Relaxed structures from a DFT study of Fe on Pb's site in PbTiO3 (P4mm)

They can include metastable forms and reference structures, such as a clean host or a free molecule. Learned potentials proposed many of the starting structures, and made any amorphous part.

A periodic cell (FeO69Pb22Ti23, charge +1, atomic moments summing to 2.9 μB), relaxed in r2SCAN:
115
Lattice="-11.5269 3.8423 0 0 -11.5269 4.4826 -3.8423 7.6846 8.9651" pbc="T T T"
Fe -11.52 3.85 1.418
O -1.81 0.009 1.638
O -11.523 2.033 1.635
O -9.703 3.848 1.64
O -3.843 -1.871 1.682
O -9.64 0.002 1.685
O -5.775 0.019 1.669
O -3.831 1.89 1.687
O -7.68 1.966 1.682
Ti -1.991 -1.988 2.098
Ti -9.616 -1.943 2.129
Ti -5.785 -1.897 2.125
Ti -9.531 1.852 2.104
Ti -5.756 1.93 2.136
Ti -1.981 2.004 2.117
O -5.768 -5.771 3.893
O -1.89 -5.787 3.887
O -9.523 -5.693 3.948
O -9.623 -1.943 3.889
O -5.771 -1.909 3.884
O -1.94 -1.936 3.85
O -9.584 1.905 3.855
O -5.761 1.924 3.892
O -1.932 1.945 3.868
O -9.575 5.78 3.868
Pb -7.678 -7.673 4.516
Pb -3.848 -7.657 4.535
Pb -11.518 -3.834 4.522
Pb -7.657 -3.818 4.552
Pb -3.84 -3.832 4.588
Pb -11.515 0.007 4.585
Pb -7.67 0.005 4.606
Pb -3.846 0.008 4.597
Pb -7.656 3.859 4.607
Pb -3.838 3.876 4.621
Pb -11.517 3.852 4.656
O -11.517 -5.862 6.131
O -5.736 -7.689 6.152
O -1.873 -7.677 6.172
O -7.67 -5.801 6.173
O -3.817 -5.769 6.158
O -5.76 -3.851 6.161
O -9.632 -3.837 6.178
O -1.914 -3.832 6.155
O -11.516 -1.907 6.155
O -7.688 -1.928 6.177
O -3.84 -1.924 6.16
O -9.598 0.01 6.175
O -5.759 -0.001 6.177
O -11.521 1.925 6.174
O -7.68 1.926 6.183
O -3.838 1.928 6.179
O -13.447 3.846 6.175
O -9.595 3.845 6.18
O -5.759 3.845 6.187
O -11.52 5.768 6.183
O -7.675 5.765 6.184
O -13.439 7.689 6.189
Ti -5.724 -5.77 6.617
Ti -9.519 -5.685 6.6
Ti -1.9 -5.734 6.62
Ti -9.606 -1.898 6.635
Ti -5.761 -1.929 6.626
Ti -1.924 -1.92 6.63
Ti -9.598 1.923 6.641
Ti -5.758 1.924 6.633
Ti -13.449 5.774 6.634
Ti -9.588 5.773 6.629
Ti -5.749 5.772 6.692
O -5.735 -5.765 8.372
O -13.438 -1.901 8.375
O -9.608 -1.911 8.391
O -5.748 -1.935 8.38
O -13.453 1.913 8.384
O -9.599 1.932 8.399
O -5.748 1.939 8.393
O -5.832 5.698 8.434
O -13.455 5.78 8.393
O -9.583 5.785 8.39
O -13.365 9.543 8.431
Pb -7.707 3.821 9.034
Pb -3.84 3.835 8.997
Pb -11.508 7.668 9.021
Pb -7.673 7.694 8.997
Pb -11.531 -3.817 9.092
Pb -7.649 -3.835 9.096
Pb -3.835 -3.843 9.139
Pb -11.539 0.004 9.096
Pb -7.671 -0.019 9.088
Pb -3.84 -0.036 9.079
Pb -11.542 3.821 9.089
O -3.839 1.914 10.631
O -11.538 5.777 10.65
O -3.834 -5.774 10.711
O -9.597 -3.84 10.663
O -5.772 -3.844 10.704
O -11.52 -1.92 10.667
O -7.676 -1.919 10.664
O -3.835 -1.909 10.705
O -13.424 0.003 10.708
O -9.596 0.008 10.663
O -5.758 -0.008 10.659
O -11.521 1.932 10.665
O -7.671 1.935 10.659
O -13.444 3.836 10.659
O -5.721 3.845 10.65
O -9.598 3.862 10.656
Ti -9.597 -1.914 11.1
Ti -9.6 1.935 11.096
Ti -5.75 1.898 11.092
Ti -13.446 -1.908 11.172
Ti -5.746 -1.932 11.168
Ti -13.449 1.912 11.171
O -9.599 -1.915 12.864
O -5.827 -1.85 12.909

A periodic cell (FeO36Pb11Ti12, charge +2, net moment 4 μB), relaxed in HSE06 with forces of up to 0.11 eV/Å left:
60
Lattice="7.6846 -3.8423 4.4826 3.8423 7.6846 -4.4826 -3.8423 7.6846 4.4826" pbc="T T T"
Fe 3.837 7.681 -2.994
O 3.838 5.903 -2.807
Ti 5.888 5.666 -2.407
O 1.844 5.7 -0.654
O 5.841 5.695 -0.685
O 1.849 9.677 -0.663
O 1.978 1.952 -0.56
Pb 7.67 3.841 0.016
Pb 3.869 3.872 0.018
Pb -0.046 7.689 0.103
Pb 7.653 7.751 0.065
Pb 3.913 11.496 0.066
Pb 3.864 7.716 0.201
O 5.788 0.005 1.645
O 3.845 1.873 1.641
O 1.883 3.849 1.649
O 5.736 3.832 1.613
O 3.826 5.769 1.592
O 1.934 7.691 1.612
O 5.749 7.68 1.617
O 3.841 9.602 1.619
O 1.773 -0.001 1.665
O -0.006 1.775 1.67
O 7.69 1.963 1.655
O 9.744 3.843 1.667
O 7.678 5.721 1.655
O -0.012 5.779 1.662
O -0.005 9.592 1.664
O 1.893 11.527 1.659
Ti 9.501 1.81 2.111
Ti 5.764 1.915 2.096
Ti 2.03 2.031 2.067
Ti 5.736 5.738 2.083
Ti 1.891 5.776 2.081
Ti 9.494 5.878 2.102
Ti 1.901 9.596 2.096
Ti 5.789 9.629 2.179
O 5.779 1.905 3.816
O 1.985 1.976 3.787
O 1.926 5.806 3.804
O 5.753 5.775 3.801
O 1.932 9.586 3.819
O 5.731 -1.861 3.9
O -1.864 5.732 3.919
O 5.715 9.547 3.878
Pb 7.634 0.059 4.514
Pb 3.827 7.62 4.545
Pb 7.652 7.631 4.518
Pb 0.072 7.654 4.503
Pb 3.851 3.844 4.66
O 0.021 5.808 6.149
O 5.795 0.012 6.168
O 3.847 1.896 6.191
O 5.768 3.843 6.203
O 1.903 3.856 6.187
O 3.863 5.782 6.198
O 5.807 7.677 6.173
Ti 5.754 1.957 6.699
Ti 5.762 5.729 6.704
Ti 1.975 5.77 6.681

A periodic cell (FeO36Pb11Ti12, charge +1, net moment 3 μB), relaxed in HSE06:
60
Lattice="7.6846 -3.8423 4.4826 3.8423 7.6846 -4.4826 -3.8423 7.6846 4.4826" pbc="T T T"
Fe 3.839 7.684 -3.083
O 3.842 5.877 -2.848
Ti 5.846 5.696 -2.395
O 1.881 5.718 -0.67
O 5.815 5.733 -0.675
O 1.889 9.651 -0.665
O 2.006 1.983 -0.605
Pb 7.706 3.848 0.043
Pb -0.03 3.855 0.048
Pb 3.858 3.863 0.05
Pb -0.026 7.684 0.115
Pb 7.663 7.724 0.091
Pb -0.015 11.519 0.053
Pb 3.888 11.513 0.091
Pb 3.858 7.705 0.185
O 1.806 0 1.625
O 5.776 0.008 1.638
O -0.004 1.807 1.628
O 3.836 1.889 1.647
O 5.749 3.835 1.629
O 9.716 3.845 1.631
O -0.005 5.762 1.644
O 3.827 5.755 1.65
O 0.003 9.604 1.645
O 7.692 1.95 1.652
O 1.884 3.839 1.65
O 7.686 5.723 1.662
O 1.917 7.686 1.662
O 5.76 7.677 1.66
O 3.837 9.609 1.664
O 1.89 11.533 1.666
Ti 9.535 1.845 2.096
Ti 5.761 1.921 2.097
Ti 1.993 1.997 2.079
Ti 5.74 5.744 2.111
Ti 1.9 5.768 2.107
Ti 9.53 5.841 2.101
Ti 1.91 9.598 2.118
Ti 5.778 9.618 2.183
O 5.769 1.908 3.817
O 1.957 1.953 3.797
O 1.904 5.771 3.828
O 5.763 5.76 3.828
O 1.911 9.605 3.84
O 5.705 -1.841 3.874
O -1.837 5.707 3.884
O 5.71 9.547 3.882
Pb 0.012 7.665 4.524
Pb 3.829 7.644 4.559
Pb 3.845 3.843 4.668
O 5.789 -0.001 6.149
O 0.004 5.8 6.143
O 5.799 7.688 6.145
O 3.848 1.904 6.188
O 5.777 3.841 6.189
O 1.908 3.853 6.187
O 3.857 5.786 6.188
Ti 5.765 1.94 6.666
Ti 5.773 5.745 6.66
Ti 1.953 5.774 6.655

A periodic cell (FeO36Pb11Ti12, charge -1, net moment 1 μB), relaxed in HSE06 with forces of up to 0.12 eV/Å left:
60
Lattice="7.6846 -3.8423 4.4826 3.8423 7.6846 -4.4826 -3.8423 7.6846 4.4826" pbc="T T T"
Fe 3.832 7.689 -3.073
O 3.834 5.812 -2.804
Ti 5.798 5.735 -2.388
O 1.865 5.734 -0.654
O 5.801 5.745 -0.663
O 1.876 9.647 -0.653
O 1.97 1.984 -0.616
Pb -0.03 3.827 0.07
Pb 3.843 3.857 0.076
Pb 7.735 3.854 0.061
Pb -0.034 7.696 0.117
Pb 7.677 7.723 0.099
Pb 3.862 11.529 0.105
Pb -0.026 11.562 0.074
Pb 3.841 7.717 0.174
O 5.759 0.006 1.632
O 3.831 1.918 1.633
O 7.683 1.932 1.635
O 1.895 3.85 1.637
O 5.755 3.849 1.627
O -0.016 5.77 1.648
O 3.83 5.767 1.637
O 7.682 5.754 1.637
O 1.904 7.698 1.65
O 5.761 7.695 1.644
O 1.873 0.006 1.655
O -0.014 1.881 1.669
O 9.634 3.85 1.661
O -0.009 9.618 1.653
O 3.835 9.618 1.654
O 1.899 11.538 1.652
Ti 5.754 1.931 2.084
Ti 9.552 1.887 2.103
Ti 1.953 1.972 2.083
Ti 1.898 5.768 2.098
Ti 5.752 5.755 2.1
Ti 9.558 5.814 2.107
Ti 1.9 9.613 2.11
Ti 5.771 9.624 2.152
O 5.764 1.922 3.815
O 1.954 1.962 3.808
O 1.907 5.77 3.83
O 5.766 5.77 3.828
O 1.907 9.615 3.841
O 5.708 -1.849 3.857
O -1.868 5.725 3.872
O 5.724 9.564 3.863
Pb -0.038 7.675 4.548
Pb 3.841 3.849 4.636
Pb 3.824 7.661 4.567
O 5.762 0.011 6.138
O -0.005 5.781 6.124
O 5.766 7.693 6.132
O 3.841 1.923 6.155
O 1.906 3.856 6.155
O 5.768 3.854 6.161
O 3.841 5.787 6.155
Ti 5.759 1.942 6.64
Ti 1.932 5.78 6.627
Ti 5.758 5.764 6.637

A periodic cell (FeO36Pb11Ti12, charge -1, net moment 3 μB), relaxed in HSE06:
60
Lattice="7.6846 -3.8423 4.4826 3.8423 7.6846 -4.4826 -3.8423 7.6846 4.4826" pbc="T T T"
Fe 3.835 7.694 -3.293
O 3.832 5.74 -2.805
Ti 5.789 5.743 -2.373
O 1.946 1.962 -0.615
O 1.885 5.755 -0.642
O 5.79 5.763 -0.645
O 1.897 9.635 -0.636
Pb -0.026 3.83 0.091
Pb 3.853 3.868 0.073
Pb 7.726 3.863 0.088
Pb -0.022 7.694 0.111
Pb 7.671 7.718 0.096
Pb 3.854 11.522 0.099
Pb -0.018 11.56 0.104
Pb 3.852 7.713 0.15
O 5.737 -0.006 1.648
O 3.852 1.948 1.626
O 7.664 1.907 1.639
O 1.931 3.871 1.632
O 5.771 3.86 1.637
O 3.843 5.789 1.63
O 7.671 5.793 1.647
O 1.916 7.696 1.637
O 5.753 7.708 1.645
O 1.947 0.004 1.666
O -0.011 1.963 1.67
O 9.566 3.853 1.673
O -0.014 5.771 1.654
O -0.016 9.611 1.661
O 3.84 9.602 1.652
O 1.923 11.519 1.656
Ti 5.754 1.931 2.091
Ti 9.563 1.898 2.113
Ti 1.946 1.961 2.092
Ti 1.908 5.765 2.089
Ti 5.763 5.766 2.095
Ti 9.571 5.807 2.118
Ti 1.904 9.616 2.106
Ti 5.771 9.627 2.153
O 5.752 1.935 3.817
O 1.945 1.954 3.825
O 1.922 5.759 3.811
O 5.76 5.768 3.818
O 1.915 9.611 3.829
O 5.718 -1.876 3.866
O -1.892 5.74 3.871
O 5.732 9.581 3.866
Pb 3.828 3.841 4.626
Pb -0.037 7.674 4.574
Pb 3.817 7.663 4.59
O 5.74 0.034 6.141
O 0.007 5.745 6.128
O 5.735 7.671 6.138
O 3.834 1.932 6.16
O 1.905 3.844 6.155
O 5.76 3.85 6.155
O 3.826 5.764 6.158
Ti 5.751 1.939 6.639
Ti 1.919 5.767 6.633
Ti 5.745 5.762 6.637

A periodic cell (FeO36Pb11Ti12, charge -2), relaxed in HSE06 with forces of up to 0.12 eV/Å left:
60
Lattice="7.6846 -3.8423 4.4826 3.8423 7.6846 -4.4826 -3.8423 7.6846 4.4826" pbc="T T T"
O 3.834 5.748 -2.842
Fe 3.83 7.69 -2.738
Ti 5.713 5.812 -2.359
O 1.995 2.006 -0.678
O 1.917 5.756 -0.649
O 5.765 5.789 -0.623
O 1.922 9.618 -0.626
Pb 3.846 7.699 -0.077
Pb 0.002 3.82 0.069
Pb 3.817 3.826 0.124
Pb 7.708 3.867 0.067
Pb -0.013 7.692 0.124
Pb 7.7 7.671 0.14
Pb 0.004 11.562 0.061
Pb 3.814 11.566 0.134
O 1.933 0.012 1.63
O 5.749 0.013 1.62
O -0.008 1.949 1.634
O 3.829 1.928 1.641
O 7.677 1.926 1.626
O 1.889 3.837 1.635
O 5.77 3.842 1.639
O 9.571 3.848 1.641
O -0.013 5.746 1.607
O 7.688 5.741 1.644
O -0.009 9.636 1.607
O 1.892 11.551 1.648
O 3.83 5.713 1.719
O 1.843 7.691 1.699
O 5.813 7.689 1.707
O 3.829 9.661 1.708
Ti 1.876 1.897 2.119
Ti 5.756 1.933 2.089
Ti 9.633 1.961 2.1
Ti 9.637 5.729 2.121
Ti 1.922 5.773 2.105
Ti 5.749 5.776 2.108
Ti 1.924 9.614 2.1
Ti 5.746 9.604 2.138
O 5.696 -1.849 3.822
O 5.759 1.922 3.81
O -1.845 5.718 3.819
O 1.875 5.754 3.827
O 5.776 5.764 3.831
O 1.891 9.627 3.825
O 5.708 9.571 3.844
O 1.912 1.925 3.851
Pb -0.045 7.683 4.548
Pb 3.821 3.843 4.627
Pb 3.851 7.717 4.582
O 5.753 -0.002 6.126
O 3.847 1.943 6.145
O 1.917 3.862 6.143
O 5.781 3.855 6.127
O -0.017 5.781 6.126
O 3.838 5.783 6.132
O 5.758 7.702 6.094
Ti 5.764 1.921 6.597
Ti 1.911 5.778 6.601
Ti 5.765 5.788 6.583

A periodic cell (FeO36Pb11Ti12, charge -2, net moment 2 μB), relaxed in HSE06 with forces of up to 0.15 eV/Å left:
60
Lattice="7.6846 -3.8423 4.4826 3.8423 7.6846 -4.4826 -3.8423 7.6846 4.4826" pbc="T T T"
Fe 3.832 7.694 -3.227
O 3.776 5.735 -2.822
Ti 5.778 5.758 -2.292
O 1.868 5.734 -0.672
O 1.955 1.973 -0.643
O 5.768 5.771 -0.507
O 1.899 9.616 -0.495
Pb 3.88 3.89 0.043
Pb -0.048 3.81 0.111
Pb 7.727 3.891 0.088
Pb -0.002 7.717 0.096
Pb 3.852 7.713 0.142
Pb 7.67 7.679 0.13
Pb 3.821 11.528 0.133
Pb 0.012 11.556 0.103
O 5.761 0.007 1.638
O 1.946 0.071 1.643
O 3.857 1.949 1.609
O 7.653 1.899 1.614
O 5.748 3.838 1.622
O 1.939 3.878 1.617
O 3.823 5.783 1.614
O 7.632 5.777 1.637
O 1.917 7.678 1.625
O -0.034 9.593 1.645
O 1.91 11.483 1.644
O 0.054 1.966 1.657
O 9.563 3.796 1.652
O -0.001 5.785 1.658
O 5.748 7.722 1.656
O 3.856 9.6 1.663
Ti 5.756 1.927 2.08
Ti 9.548 1.878 2.088
Ti 1.97 1.987 2.089
Ti 1.903 5.77 2.09
Ti 5.762 5.764 2.057
Ti 1.908 9.619 2.071
Ti 9.584 5.796 2.204
Ti 5.773 9.63 2.176
O 5.754 1.941 3.8
O 1.972 1.983 3.811
O 5.752 5.746 3.786
O 1.929 5.759 3.812
O 1.902 9.61 3.798
O 5.714 -1.858 3.864
O -1.876 5.732 3.872
O 5.719 9.568 3.882
Pb 3.841 3.846 4.623
Pb -0.056 7.664 4.583
Pb 3.816 7.661 4.556
O 5.753 0.082 6.128
O 5.756 3.847 6.136
O 0.06 5.765 6.115
O 3.825 5.768 6.131
O 5.72 7.657 6.109
O 3.83 1.942 6.174
O 1.917 3.841 6.171
Ti 5.754 1.934 6.636
Ti 1.913 5.771 6.627
Ti 5.744 5.754 6.618

A periodic cell (FeO36Pb11Ti12, net moment 2 μB), relaxed in HSE06:
60
Lattice="7.6846 -3.8423 4.4826 3.8423 7.6846 -4.4826 -3.8423 7.6846 4.4826" pbc="T T T"
Fe 3.84 7.684 -3.061
O 3.844 5.801 -2.813
Ti 5.808 5.73 -2.384
O 1.892 5.733 -0.669
O 5.807 5.75 -0.665
O 1.901 9.637 -0.66
O 1.994 1.984 -0.622
Pb -0.02 3.826 0.063
Pb 3.848 3.85 0.069
Pb 7.726 3.854 0.065
Pb -0.019 7.682 0.114
Pb 7.681 7.704 0.097
Pb -0.007 11.547 0.077
Pb 3.864 11.525 0.102
Pb 3.856 7.701 0.168
O 5.76 0.002 1.635
O 3.841 1.914 1.633
O 7.685 1.927 1.636
O 1.905 3.844 1.635
O 5.765 3.842 1.634
O -0.004 5.756 1.639
O 0.002 9.609 1.645
O 1.882 0.001 1.657
O -0.003 1.883 1.659
O 9.641 3.845 1.665
O 7.685 5.748 1.65
O 3.836 5.758 1.655
O 1.911 7.685 1.66
O 5.766 7.684 1.663
O 3.84 9.605 1.669
O 1.909 11.527 1.659
Ti 5.762 1.922 2.091
Ti 9.569 1.882 2.097
Ti 1.959 1.961 2.085
Ti 1.906 5.76 2.105
Ti 5.755 5.751 2.11
Ti 9.569 5.806 2.105
Ti 1.913 9.605 2.119
Ti 5.777 9.617 2.175
O 1.95 1.947 3.803
O 5.765 1.916 3.81
O 1.904 5.753 3.824
O 5.772 5.755 3.828
O 1.911 9.61 3.839
O 5.705 -1.849 3.859
O -1.846 5.708 3.867
O 5.72 9.554 3.877
Pb -0.021 7.668 4.55
Pb 3.837 7.664 4.577
Pb 3.839 3.838 4.652
O 5.771 0.004 6.136
O 0.003 5.775 6.129
O 5.774 7.682 6.127
O 3.846 1.913 6.175
O 1.909 3.846 6.174
O 5.778 3.842 6.168
O 3.847 5.775 6.169
Ti 5.765 1.931 6.646
Ti 1.938 5.77 6.638
Ti 5.766 5.755 6.641

A periodic cell (FeO36Pb11Ti12, net moment 4 μB), relaxed in HSE06:
60
Lattice="7.6846 -3.8423 4.4826 3.8423 7.6846 -4.4826 -3.8423 7.6846 4.4826" pbc="T T T"
Fe 3.839 7.682 -3.46
O 3.842 5.774 -2.831
Ti 5.811 5.727 -2.367
O 1.951 1.942 -0.61
O 1.9 5.743 -0.644
O 5.797 5.753 -0.649
O 1.907 9.629 -0.643
Pb -0.017 3.809 0.094
Pb 3.862 3.849 0.084
Pb 7.743 3.843 0.09
Pb -0.018 7.69 0.121
Pb 3.855 7.702 0.144
Pb 7.68 7.703 0.11
Pb 3.861 11.524 0.113
Pb -0.015 11.563 0.104
O 1.909 0.001 1.64
O -0.002 1.907 1.644
O 3.844 1.918 1.647
O 1.916 3.845 1.649
O 5.764 3.841 1.647
O 9.615 3.842 1.647
O 3.838 5.764 1.637
O 1.919 7.686 1.649
O 5.76 -0.002 1.662
O 7.685 1.92 1.661
O -0.007 5.761 1.663
O 7.685 5.758 1.665
O 5.763 7.688 1.654
O -0.003 9.606 1.668
O 3.843 9.602 1.658
O 1.915 11.528 1.671
Ti 5.762 1.922 2.111
Ti 9.567 1.879 2.123
Ti 1.962 1.965 2.099
Ti 1.907 5.765 2.105
Ti 5.753 5.752 2.111
Ti 9.565 5.807 2.124
Ti 1.913 9.603 2.12
Ti 5.78 9.621 2.156
O 1.951 1.949 3.817
O 5.757 1.925 3.828
O 1.928 5.759 3.823
O 5.751 5.761 3.828
O 1.925 9.598 3.838
O 5.746 -1.893 3.869
O -1.893 5.747 3.874
O 5.748 9.582 3.866
Pb 3.843 3.842 4.626
Pb -0.032 7.672 4.575
Pb 3.826 7.664 4.591
O 0.007 5.765 6.149
O 5.765 0.007 6.159
O 3.846 1.915 6.162
O 1.912 3.846 6.16
O 5.772 3.844 6.163
O 3.847 5.771 6.164
O 5.765 7.68 6.157
Ti 5.759 1.94 6.647
Ti 5.763 5.749 6.646
Ti 1.946 5.763 6.641

A periodic cell (FeO36Pb11Ti12, charge +2, net moment 4 μB), relaxed in DD-RSH-CAM with forces of up to 0.15 eV/Å left:
60
Lattice="7.6846 -3.8423 4.4826 3.8423 7.6846 -4.4826 -3.8423 7.6846 4.4826" pbc="T T T"
Fe 3.836 7.681 -3.017
O 3.836 5.895 -2.809
Ti 5.888 5.663 -2.407
O 1.835 5.691 -0.665
O 5.849 5.684 -0.697
O 1.839 9.687 -0.674
O 1.979 1.951 -0.573
Pb 7.664 3.844 0.029
Pb 3.87 3.874 0.034
Pb -0.031 11.465 0.048
Pb -0.046 7.689 0.118
Pb 7.652 7.757 0.077
Pb 3.915 11.493 0.079
Pb 3.863 7.717 0.222
O 5.783 0.003 1.639
O 3.847 1.88 1.641
O 5.742 3.834 1.614
O 3.829 5.774 1.601
O 1.932 7.691 1.62
O 5.751 7.682 1.623
O 3.841 9.601 1.627
O 1.779 -0.002 1.662
O -0.007 1.782 1.666
O 7.689 1.954 1.656
O 9.736 3.843 1.666
O 1.891 3.851 1.651
O 7.678 5.73 1.656
O -0.012 5.777 1.66
O -0.005 9.594 1.665
O 1.899 11.526 1.662
Ti 9.498 1.808 2.112
Ti 5.764 1.916 2.092
Ti 2.033 2.034 2.066
Ti 5.741 5.739 2.086
Ti 1.892 5.773 2.082
Ti 9.492 5.88 2.102
Ti 1.901 9.598 2.098
Ti 5.789 9.629 2.18
O 5.782 1.899 3.8
O 1.992 1.982 3.773
O 1.919 5.806 3.792
O 5.76 5.778 3.792
O 1.929 9.59 3.81
O 5.729 -1.862 3.883
O -1.863 5.731 3.904
O 5.719 9.551 3.868
Pb 7.633 0.066 4.523
Pb 0.074 7.652 4.514
Pb 3.825 7.615 4.559
Pb 3.849 3.84 4.673
O 0.02 5.799 6.148
O 5.789 0.013 6.168
O 3.847 1.901 6.192
O 5.769 3.843 6.206
O 1.905 3.854 6.187
O 3.861 5.777 6.198
O 5.8 7.676 6.175
Ti 5.755 1.954 6.696
Ti 5.762 5.732 6.702
Ti 1.97 5.77 6.675

A periodic cell (FeO36Pb11Ti12, charge -1, net moment 1 μB), relaxed in DD-RSH-CAM with forces of up to 0.15 eV/Å left:
60
Lattice="7.6846 -3.8423 4.4826 3.8423 7.6846 -4.4826 -3.8423 7.6846 4.4826" pbc="T T T"
Fe 3.847 7.706 -3.138
O 3.903 5.805 -2.836
Ti 5.799 5.732 -2.378
O 5.799 5.758 -0.669
O 1.909 9.645 -0.669
O 1.976 1.99 -0.649
O 1.902 5.742 -0.486
Pb 7.738 3.828 0.132
Pb 0.007 3.852 0.073
Pb 3.822 3.877 0.071
Pb -0.012 7.678 0.115
Pb 7.678 7.704 0.11
Pb 3.853 11.537 0.101
Pb -0.051 11.587 0.136
Pb 3.832 7.691 0.18
O 5.725 -0.006 1.635
O 3.832 1.928 1.623
O 7.607 1.923 1.62
O 1.911 3.843 1.634
O 5.741 3.862 1.643
O -0.026 5.769 1.628
O 1.91 7.7 1.649
O 0.004 9.593 1.647
O 1.9 0.015 1.656
O 0.005 1.913 1.656
O 9.636 3.915 1.652
O 3.837 5.778 1.652
O 7.674 5.779 1.656
O 5.755 7.693 1.659
O 3.833 9.603 1.66
O 1.922 11.527 1.658
Ti 1.896 5.768 2.049
Ti 5.756 1.931 2.086
Ti 1.964 1.97 2.09
Ti 5.75 5.757 2.107
Ti 9.565 5.814 2.107
Ti 1.901 9.617 2.111
Ti 5.76 9.62 2.15
Ti 9.57 1.905 2.206
O 5.691 -1.843 3.836
O 5.754 1.922 3.801
O 1.951 1.957 3.795
O -1.852 5.725 3.83
O 1.879 5.756 3.761
O 5.758 5.752 3.811
O 1.893 9.614 3.817
O 5.714 9.563 3.844
Pb 3.828 3.851 4.644
Pb -0.025 7.678 4.561
Pb 3.843 7.694 4.632
O 5.756 0.02 6.12
O 5.759 3.844 6.14
O -0.004 5.768 6.109
O 5.754 7.621 6.105
O 3.832 1.924 6.16
O 1.89 3.847 6.159
O 3.818 5.754 6.162
Ti 5.755 1.94 6.62
Ti 1.919 5.774 6.626
Ti 5.759 5.77 6.616

A periodic cell (FeO36Pb11Ti12, charge -1, net moment 3 μB), relaxed in DD-RSH-CAM with forces of up to 0.15 eV/Å left:
60
Lattice="7.6846 -3.8423 4.4826 3.8423 7.6846 -4.4826 -3.8423 7.6846 4.4826" pbc="T T T"
Fe 3.818 7.676 -3.399
O 3.902 5.763 -2.826
Ti 5.806 5.726 -2.368
O 5.806 5.757 -0.661
O 1.901 9.651 -0.657
O 1.953 1.967 -0.638
O 1.903 5.75 -0.466
Pb -0.001 3.835 0.098
Pb 7.743 3.827 0.143
Pb 3.834 3.878 0.083
Pb -0.009 7.684 0.12
Pb 7.676 7.706 0.112
Pb 3.852 11.535 0.102
Pb -0.049 11.583 0.147
Pb 3.832 7.697 0.165
O 1.918 0.012 1.648
O 3.83 1.932 1.627
O 7.605 1.913 1.633
O 1.918 3.842 1.64
O -0.025 5.769 1.642
O 3.847 5.783 1.636
O 1.919 7.705 1.641
O 5.752 7.704 1.645
O 3.842 9.602 1.648
O 5.722 -0.011 1.651
O 0.001 1.93 1.652
O 5.748 3.865 1.654
O 9.591 3.92 1.655
O 7.67 5.8 1.666
O 0.003 9.599 1.666
O 1.937 11.524 1.669
Ti 1.903 5.774 2.044
Ti 5.754 1.931 2.095
Ti 1.959 1.966 2.09
Ti 5.753 5.766 2.108
Ti 9.558 5.825 2.119
Ti 1.91 9.616 2.113
Ti 5.764 9.624 2.146
Ti 9.566 1.899 2.231
O 5.712 -1.873 3.842
O 5.75 1.927 3.808
O 1.958 1.962 3.799
O -1.881 5.748 3.835
O 1.895 5.755 3.756
O 5.751 5.76 3.813
O 1.906 9.608 3.819
O 5.741 9.592 3.847
Pb 3.832 3.86 4.63
Pb -0.034 7.678 4.576
Pb 3.838 7.694 4.63
O 5.752 0.023 6.131
O 1.895 3.845 6.147
O 5.757 3.844 6.14
O -0.001 5.76 6.114
O 5.744 7.617 6.12
O 3.83 1.93 6.152
O 3.816 5.751 6.165
Ti 5.748 1.944 6.621
Ti 1.921 5.768 6.629
Ti 5.755 5.764 6.624

A periodic cell (FeO36Pb11Ti12, charge -2), relaxed in DD-RSH-CAM with forces of up to 0.13 eV/Å left:
60
Lattice="7.6846 -3.8423 4.4826 3.8423 7.6846 -4.4826 -3.8423 7.6846 4.4826" pbc="T T T"
O 3.833 5.734 -2.913
Fe 3.836 7.694 -2.929
Ti 5.725 5.793 -2.417
O 1.998 2.002 -0.67
O 1.955 5.813 -0.707
O 5.726 5.826 -0.694
O 1.947 9.568 -0.688
Pb 3.848 7.696 -0.271
Pb -0.005 3.829 0.087
Pb 7.694 3.875 0.081
Pb 0.006 11.545 0.089
Pb 3.835 3.864 0.151
Pb 0.003 7.691 0.17
Pb 7.667 7.693 0.179
Pb 3.834 11.528 0.175
O 1.959 0.014 1.557
O 5.746 0.011 1.637
O 3.829 1.949 1.631
O 7.68 1.916 1.637
O -0.015 1.972 1.555
O 1.885 3.845 1.615
O 5.782 3.848 1.635
O 9.559 3.848 1.568
O -0.015 5.738 1.626
O 7.691 5.747 1.641
O -0.009 9.639 1.633
O 1.896 11.544 1.651
O 3.835 5.669 1.808
O 1.807 7.688 1.798
O 5.85 7.686 1.803
O 3.83 9.694 1.799
Ti 1.885 1.918 2.058
Ti 5.755 1.945 2.085
Ti 9.617 1.953 2.052
Ti 9.609 5.744 2.073
Ti 1.93 5.786 2.145
Ti 1.943 9.59 2.15
Ti 5.723 5.792 2.156
Ti 5.736 9.588 2.194
O 5.684 -1.846 3.817
O 1.888 1.907 3.777
O 5.747 1.944 3.79
O -1.849 5.715 3.829
O 1.878 5.727 3.85
O 5.782 5.749 3.864
O 1.898 9.635 3.858
O 5.716 9.572 3.886
Pb -0.038 7.685 4.552
Pb 3.834 7.695 4.621
Pb 3.818 3.84 4.662
O 5.74 0.002 6.126
O -0.012 5.763 6.122
O 5.752 7.7 6.114
O 3.846 1.947 6.16
O 1.922 3.852 6.159
O 5.787 3.851 6.156
O 3.839 5.78 6.151
Ti 5.767 1.924 6.621
Ti 1.911 5.779 6.609
Ti 5.778 5.784 6.603
